First-principles data

MnPbTeO6 (P312) was studied in PET-OMat-S (machine-learned potential) (remark: not the ground state), where its elastic stiffness c44 equals 38.24 GPa, its Voigt-Reuss-Hill Poisson ratio ν_VRH equals 0.299, its longitudinal wave velocity of the polycrystalline aggregate equals 5.053 km/s, its aggregate shear-wave velocity V_S equals 2.707 km/s and its Θ_D (elastic) equals 372.1 K.
Mn4CuGaC2 (P-6m2) was studied in MACE-MPA-0 (machine-learned potential), where its elastic stiffness c44 equals 72.20 GPa, its Voigt-Reuss-Hill Poisson ratio ν_VRH equals 0.246, its longitudinal wave velocity of the polycrystalline aggregate equals 5.644 km/s, its aggregate shear-wave velocity V_S equals 3.274 km/s and its Θ_D (elastic) equals 487.3 K.
WNi8 (I4/mmm, #139) was studied in MACE-MPA-0 (machine-learned potential), where its elastic stiffness c44 equals 127.8 GPa, its Voigt-Reuss-Hill Poisson ratio ν_VRH equals 0.304, its longitudinal wave velocity of the polycrystalline aggregate equals 5.645 km/s, its aggregate shear-wave velocity V_S equals 2.993 km/s and its Θ_D (elastic) equals 442.8 K.
Within PET-OMat-S (machine-learned potential), In7P2As3Sb2 (R3m, #160) is found to have an elastic stiffness c44 of 19.99 GPa, a Voigt-Reuss-Hill Poisson ratio ν_VRH of 0.287, a theoretical Vickers hardness (H_v, empirical model) of 3.385 GPa, a longitudinal wave velocity of the polycrystalline aggregate of 3.813 km/s, an aggregate shear-wave velocity V_S of 2.083 km/s and a Θ_D (elastic) of 221.1 K.
CsRb2IrO4 (I-4m2, #119) was studied in SevenNet-0 (machine-learned potential), where its elastic stiffness c44 equals 7.35 GPa, its Voigt-Reuss-Hill Poisson ratio ν_VRH equals 0.312, its longitudinal wave velocity of the polycrystalline aggregate equals 2.786 km/s, its aggregate shear-wave velocity V_S equals 1.455 km/s and its Θ_D (elastic) equals 172.1 K.
Within PET-OMat-S (machine-learned potential), CoAg3Al3 (R3m, #160) is found to have an elastic stiffness c44 of 28.45 GPa, a Voigt-Reuss-Hill Poisson ratio ν_VRH of 0.348, a longitudinal wave velocity of the polycrystalline aggregate of 4.491 km/s, an aggregate shear-wave velocity V_S of 2.166 km/s and a Θ_D (elastic) of 288.1 K.
Within PET-OMat-S+D3(BJ) (machine-learned potential), Hf2Ni2GaBi (P-4m2, #115) (in the Hf2Pt2GaBi lattice) is found to have an elastic stiffness c44 of 50.86 GPa, a Voigt-Reuss-Hill Poisson ratio ν_VRH of 0.184, a longitudinal wave velocity of the polycrystalline aggregate of 3.699 km/s, an aggregate shear-wave velocity V_S of 2.302 km/s and a Θ_D (elastic) of 274.9 K.
Within PBEsol, HgInPSe (R3m, #160) is found to have an elastic stiffness c44 of 19.19 GPa, a Voigt-Reuss-Hill Poisson ratio ν_VRH of 0.330, a longitudinal wave velocity of the polycrystalline aggregate of 3.675 km/s, an aggregate shear-wave velocity V_S of 1.850 km/s and a Θ_D (elastic) of 205.9 K.
Within PET-OMAD-S (machine-learned potential), TiAg (P4/mmm, #123) is found to have an elastic stiffness c44 of 74.26 GPa, a Voigt-Reuss-Hill Poisson ratio ν_VRH of 0.354, a longitudinal wave velocity of the polycrystalline aggregate of 4.637 km/s, an aggregate shear-wave velocity V_S of 2.207 km/s and a Θ_D (elastic) of 291.9 K.
Within MACE-MPA-0 (machine-learned potential), Mg6Se5S (P-62m, #189) is found to have an elastic stiffness c44 of 25.07 GPa, a Voigt-Reuss-Hill Poisson ratio ν_VRH of 0.277, a longitudinal wave velocity of the polycrystalline aggregate of 5.247 km/s, an aggregate shear-wave velocity V_S of 2.914 km/s and a Θ_D (elastic) of 352.6 K.
Sc3SnN2 (P63/mmc) was studied in SevenNet-l3i5 (machine-learned potential), where its elastic stiffness c44 equals 50.75 GPa, its Voigt-Reuss-Hill Poisson ratio ν_VRH equals 0.308, its longitudinal wave velocity of the polycrystalline aggregate equals 6.441 km/s, its aggregate shear-wave velocity V_S equals 3.390 km/s and its Θ_D (elastic) equals 451.7 K.
In4Al2SbAs5 (P3m1) was studied in r²SCAN, where its elastic stiffness c44 equals 24.99 GPa, its Voigt-Reuss-Hill Poisson ratio ν_VRH equals 0.283, its theoretical Vickers hardness (H_v, empirical model) equals 4.479 GPa, its longitudinal wave velocity of the polycrystalline aggregate equals 4.403 km/s, its aggregate shear-wave velocity V_S equals 2.421 km/s and its Θ_D (elastic) equals 265.8 K.
Within PET-OMat-S (machine-learned potential), SnNiIn2 (P3m1, #156) is found to have an elastic stiffness c44 of 6.51 GPa and a Voigt-Reuss-Hill Poisson ratio ν_VRH of 0.465.
Sc2C (P-3m1, #164) was studied in PET-OMat-S (machine-learned potential), where its elastic stiffness c44 equals 4.01 GPa and its Voigt-Reuss-Hill Poisson ratio ν_VRH equals 0.347.
Within SevenNet-0+D3(BJ) (machine-learned potential), Ba2Ag2ZnO2Te2 (I4/mmm, #139) is found to have an elastic stiffness c44 of 24.85 GPa, a Voigt-Reuss-Hill Poisson ratio ν_VRH of 0.327, a longitudinal wave velocity of the polycrystalline aggregate of 3.496 km/s, an aggregate shear-wave velocity V_S of 1.771 km/s and a Θ_D (elastic) of 210.9 K.
Within PBEsol, K2BiRuO6 (Fm-3m, #225) (in the K2NbRuO6 lattice) is found to have an elastic stiffness c44 of 67.96 GPa, a largest on-site spin moment of 1.573 μB, a Voigt-Reuss-Hill Poisson ratio ν_VRH of 0.278, a longitudinal wave velocity of the polycrystalline aggregate of 7.161 km/s, an aggregate shear-wave velocity V_S of 3.973 km/s and a Θ_D (elastic) of 575.3 K.
Within PET-OMat-S (machine-learned potential), Zr2Ti5C3N4 (R3m, #160) is found to have an elastic stiffness c44 of 165.4 GPa, a Voigt-Reuss-Hill Poisson ratio ν_VRH of 0.240, a longitudinal wave velocity of the polycrystalline aggregate of 8.940 km/s, an aggregate shear-wave velocity V_S of 5.228 km/s and a Θ_D (elastic) of 784.5 K.
Zr6RuGa2 (P-62m) was studied in SevenNet-l3i5 (machine-learned potential), where its elastic stiffness c44 equals 22.06 GPa, its Voigt-Reuss-Hill Poisson ratio ν_VRH equals 0.402, its longitudinal wave velocity of the polycrystalline aggregate equals 4.288 km/s, its aggregate shear-wave velocity V_S equals 1.736 km/s and its Θ_D (elastic) equals 213.2 K.
Within PET-OMAD-S (machine-learned potential), SrScS2 (R-3m, #166) (in the CaScS2 lattice) is found to have an elastic stiffness c44 of 93.20 GPa, a Voigt-Reuss-Hill Poisson ratio ν_VRH of 0.279, a longitudinal wave velocity of the polycrystalline aggregate of 6.588 km/s, an aggregate shear-wave velocity V_S of 3.647 km/s and a Θ_D (elastic) of 452.0 K.
Within PET-OMat-S (machine-learned potential), NaInHfF6 (P312, #149) is found to have an elastic stiffness c44 of 7.61 GPa, a Voigt-Reuss-Hill Poisson ratio ν_VRH of 0.339, a longitudinal wave velocity of the polycrystalline aggregate of 2.716 km/s, an aggregate shear-wave velocity V_S of 1.342 km/s and a Θ_D (elastic) of 167.0 K.
InAlB2N4 (I-42m, #121) was studied in MACE-MPA-0 (machine-learned potential), where its elastic stiffness c44 equals 120.9 GPa, its Voigt-Reuss-Hill Poisson ratio ν_VRH equals 0.290, its theoretical Vickers hardness (H_v, empirical model) equals 16.58 GPa, its longitudinal wave velocity of the polycrystalline aggregate equals 8.662 km/s, its aggregate shear-wave velocity V_S equals 4.711 km/s and its Θ_D (elastic) equals 746.6 K.
ordered TaW0.8Mo0.2 (P4/mmm, #123) was studied in PET-OMat-S (machine-learned potential), where its elastic stiffness c44 equals 56.31 GPa, its Voigt-Reuss-Hill Poisson ratio ν_VRH equals 0.373, its longitudinal wave velocity of the polycrystalline aggregate equals 4.348 km/s, its aggregate shear-wave velocity V_S equals 1.957 km/s and its Θ_D (elastic) equals 255.4 K.
Gd2O3 (P63/mmc) was studied in MACE-MPA-0+D3(BJ) (machine-learned potential), where its elastic stiffness c44 equals 46.49 GPa, its Voigt-Reuss-Hill Poisson ratio ν_VRH equals 0.328, its longitudinal wave velocity of the polycrystalline aggregate equals 4.973 km/s, its aggregate shear-wave velocity V_S equals 2.515 km/s and its Θ_D (elastic) equals 333.8 K. When Gd2O3 (C2/m) is measured, the Debye temperature is 362 K (polycrystal, from elastic constants, sonic resonance). When Gd2O3 (cubic, Ia-3) is measured, the Poisson's ratio is 0.276 (293 K).
Ge3SeTe2 (I4/mmm, #139) was studied in SevenNet-0 (machine-learned potential), where its elastic stiffness c44 equals 12.50 GPa, its Voigt-Reuss-Hill Poisson ratio ν_VRH equals 0.270, its longitudinal wave velocity of the polycrystalline aggregate equals 4.061 km/s, its aggregate shear-wave velocity V_S equals 2.281 km/s and its Θ_D (elastic) equals 255.5 K.
Within PET-OMAD-S (machine-learned potential), Mg2CaBN3 (P63/mmc, #194) is found to have an elastic stiffness c44 of 11.59 GPa, a Voigt-Reuss-Hill Poisson ratio ν_VRH of 0.380, a longitudinal wave velocity of the polycrystalline aggregate of 7.010 km/s, an aggregate shear-wave velocity V_S of 3.086 km/s and a Θ_D (elastic) of 428.5 K.
CsNa2Bi (R-3m, #166) was studied in PET-OMat-S (machine-learned potential), where its elastic stiffness c44 equals 3.59 GPa, its Voigt-Reuss-Hill Poisson ratio ν_VRH equals 0.207, its longitudinal wave velocity of the polycrystalline aggregate equals 2.143 km/s, its aggregate shear-wave velocity V_S equals 1.303 km/s and its Θ_D (elastic) equals 122.3 K.
AgAlTiTe4 (I-4, #82) was studied in MACE-MPA-0 (machine-learned potential), where its elastic stiffness c44 equals 10.21 GPa, its Voigt-Reuss-Hill Poisson ratio ν_VRH equals 0.307, its longitudinal wave velocity of the polycrystalline aggregate equals 2.285 km/s, its aggregate shear-wave velocity V_S equals 1.206 km/s and its Θ_D (elastic) equals 123.9 K.
Within MACE-MPA-0 (machine-learned potential), WAs (P4/nmm) is found to have an elastic stiffness c44 of 126.1 GPa, a Voigt-Reuss-Hill Poisson ratio ν_VRH of 0.276, a longitudinal wave velocity of the polycrystalline aggregate of 5.267 km/s, an aggregate shear-wave velocity V_S of 2.930 km/s and a Θ_D (elastic) of 388.1 K.
Within MACE-MPA-0 (machine-learned potential), Ru2Pt7 (P-31m, #162) is found to have an elastic stiffness c44 of 79.00 GPa, a Voigt-Reuss-Hill Poisson ratio ν_VRH of 0.345, a longitudinal wave velocity of the polycrystalline aggregate of 4.597 km/s, an aggregate shear-wave velocity V_S of 2.238 km/s and a Θ_D (elastic) of 302.2 K.
FeRh4AgGa2 (P4/mmm, #123) was studied in PET-OMat-S (machine-learned potential), where its elastic stiffness c44 equals 92.14 GPa, its Voigt-Reuss-Hill Poisson ratio ν_VRH equals 0.345, its longitudinal wave velocity of the polycrystalline aggregate equals 5.008 km/s, its aggregate shear-wave velocity V_S equals 2.436 km/s and its Θ_D (elastic) equals 335.4 K.
Within PET-MAD-S 1.6 (machine-learned potential), CdMg5 (P-62m) is found to have an elastic stiffness c44 of 21.99 GPa, a Voigt-Reuss-Hill Poisson ratio ν_VRH of 0.284, a longitudinal wave velocity of the polycrystalline aggregate of 4.801 km/s, an aggregate shear-wave velocity V_S of 2.637 km/s and a Θ_D (elastic) of 313.0 K.
Ti4NiAg (P4/mmm) was studied in EAM (force field), where its elastic stiffness c44 equals 61.99 GPa, its Voigt-Reuss-Hill Poisson ratio ν_VRH equals 0.352, its longitudinal wave velocity of the polycrystalline aggregate equals 5.026 km/s, its aggregate shear-wave velocity V_S equals 2.399 km/s and its Θ_D (elastic) equals 314.6 K.